Calculated properties

Pb₂FeNbO₆ [Pmm2], (010)-layered antiferromagnetic order / DFT (PBEsol) / volume 13.5 Å³ per atom
Pt2Si3 [P63/mmc], -2.25% biaxial strain in the (0001) plane / revPBE / theoretical band gap 0.00 eV
Al4P2AsSb [Pmm2], at 1.5 GPa / DFT-LDA / volume 22.0 Å³ per atom
hexagonal GeSb₂Te₄ / LDA (VWN) / density of states within about 0.2 eV of the Fermi level 0.299 states/eV per atom
YAl₅N₆ [P3m1] / DFT (PBE) / hole mass (harmonic mean over directions) 0.934 m_e
NbN [Fm-3m] / DFT (PBE) / density of states within about 0.2 eV of the Fermi level 0.497 states/eV per atom / mean Fermi velocity 8.302 10⁵ m/s
CsMgF3 [Pm-3m], +3% uniaxial strain along [111] / MACE-MPA-0 (machine-learned potential) / energy relative to the unstrained cell 4.507 meV/atom / uniaxial stress, positive in tension 3.122 GPa
spinel MgIn2O4 [Fd-3m] / PW91 / formation energy -1.96 eV per atom
Ru₃Ir₂NiCu₂ [C222] / PET-OMat-S (machine-learned potential) (remark: without LO-TO splitting) / highest zone-center phonon frequency 240 cm⁻¹
SnGe [Pm], +2.25% shear strain between [010] and [001] / GFN1-xTB (tight binding) / energy relative to the unstrained cell 1.021 meV/atom / shear stress 0.492 GPa
GaAl₆BN₈ [P4̄2m] / mBJ / mean electron effective mass 0.44 electron masses
spinel ZnIn₂O₄ / DFT (PBE) / lattice constant a 9.054 Å / density 6.426 g/cm³ / mean distance to the nearest neighbour 2.100 Å / shortest distance from O to its first shell of neighbours 2.057 Å / longest distance from O to its first shell of neighbours 2.209 Å
NbC [F-43m] / DFT-LDA / density of states within about 0.2 eV of the Fermi level 0.508 states/eV per atom / mean Fermi velocity 5.281 10⁵ m/s
FeS [P4/nmm], (001) biaxial strain, ε = -0.8% / PBE+D3(BJ) (remark: without LO-TO splitting) / highest zone-center phonon frequency 424 cm⁻¹
YTaFe₄ [P6̄m2], FM / DFT (PBE) / volume 14.5 Å³ per atom
ordered K₀.₅Na₁.₅Ga₃ [I4mm], under 4.5 GPa / TPSS / theoretical band gap 0.00 eV
Ga₃P₂N [Cmc2₁], uniaxial [001] strain of +2.4%, laterally clamped / DFT (PBEsol) / hole mass (harmonic mean over directions) 0.301 m_e / energy relative to the unstrained cell 6.753 meV/atom / uniaxial stress, positive in tension 5.373 GPa
Al₂NP [P3m1], (0001) biaxial strain, ε = +2.4% / DFT (PBE) / theoretical band gap 0.00 eV
Al₃V₃N₈ [R3̄m], (0001) biaxial strain, ε = -1.5% / PET-MAD-S 1.6+D3(BJ) (machine-learned potential) / energy relative to the unstrained cell 5.846 meV/atom / mean in-plane stress, positive in tension -6.622 GPa
PbCdSeTe [R3m], uniaxial [0001] strain of +1.6%, laterally clamped / r2SCAN meta-GGA (remark: without LO-TO splitting) / highest zone-center phonon frequency 131 cm⁻¹
IrPdNi₆Si₈ [Pm] / LAK (remark: doubtful: it includes the strain energy of another functional's geometry) / formation energy -0.35 eV per atom
fluorite-type SrF₂, -2.25% (001) biaxial strain, out-of-plane dimension fixed / DFT (PBEsol) (remark: without LO-TO splitting) / highest zone-center phonon frequency 312 cm⁻¹ [experiment: unstrained SrF2 (fluorite, Fm-3m): highest zone-centre phonon = 383 cm⁻¹ (300 K)]
hexagonal InN / MS2 / volume 15.5 Å³ per atom [experiment: volume = 15.39 Å³/atom (diffraction)]
SiGe [P63/mmc] / DFT (PBE) / density of states within about 0.2 eV of the Fermi level 0.368 states/eV per atom / mean Fermi velocity 11.32 10⁵ m/s / energy relative to the Cm structure 327.3 meV/atom